DFT-HSE06 run on Pt₅Ti₅Ge₃Si₂ (space group Cm, monoclinic), substitutional P on the Si site (P_Si) (site 2 of 2), 1/6 substitution (remark: doubtful) finished: total spin magnetic moment of the cell = 1 μ_B, maximum site-projected spin moment = 0.184 μ_B
DFT-PBEsol run on In₂CuSe₃Cl (space group Cm, monoclinic), (010) surface plane, slab thickness = 10.2 Å finished: IP = 5.4 eV
HISS run on MoNb₂Ti (space group Fm3̄m, cubic), (110) surface plane, slab thickness = 11.3 Å finished: work function φ = 4.6 eV
HISS run on Cu₄TiMg (space group F4̄3m, cubic), neutral Mg vacancy (V_Mg), supercell of 24 atoms finished: average DOS within approximately ±0.4 eV of the Fermi level = 0.441 states/eV per atom
r²SCAN+D3(BJ) run on HfSe3 (space group P21/m) finished: cell length a = 5.398 Å, b = 3.724 Å, c-axis lattice parameter = 9.457 Å; vs experiment: a = 5.379 Å (295 K, powder X-ray diffraction, on the paper's own axes)
MVS run on Hf₂Mg₃ (space group R3̄m, rhombohedral), neutral Mg interstitial (Mgᵢ), supercell of 35 atoms finished: average DOS within approximately ±0.4 eV of the Fermi level = 0.502 states/eV per atom
mBEEF run on Ni₉Co₃Fe₄ (space group P4̄m2, tetragonal) finished: average DOS within approximately ±0.4 eV of the Fermi level = 0.571 states/eV per atom, spin polarization ratio near the Fermi energy = -49.71 %, maximum site-projected spin moment = 3.169 μ_B
rMS-RPBEl run on RhIrTa (space group P6₃/mmc, hexagonal) finished: average DOS within approximately ±0.2 eV of the Fermi level = 0.678 states/eV per atom